Computed values

Cu3VO4 (space group I-42m) was studied in PBE0, where its computed band-gap energy equals 2.53 eV. As measured, it has an optical gap of 1.17 eV (roughly, at an unstated temperature, by diffuse reflectance, on a powder).

Within r2SCAN meta-GGA, LaAl3C3 (space group P63/mmc) is found to have a computed band-gap energy of 0.00 eV.

Cd2ZnBeS4 (space group I-4) was studied in an optimally tuned hybrid with spin-orbit coupling, where its computed band-gap energy equals 3.68 eV.

Within HSE06 hybrid DFT, α-Ga4GeO8 (space group C2/m) is found to have a computed band-gap energy of 4.25 eV.

Within r2SCAN meta-GGA, CaPm31N31S (space group I4mm) (remark: 4f levels left out) is found to have a computed band-gap energy of 0.34 eV.

Within HSE06 hybrid DFT, Zn2NBr (space group Pnma) is found to have a computed band-gap energy of 3.31 eV. Measurements on Zn2NBr (Pna21) find a band gap of 3.28 eV.

K5Pb3CuI12 (space group Pm) was studied in HSEsol, where its computed band-gap energy equals 3.58 eV.

Mg2AlGe2P5 (space group P21) was studied in HSE06 hybrid DFT, where its computed band-gap energy equals 2.11 eV.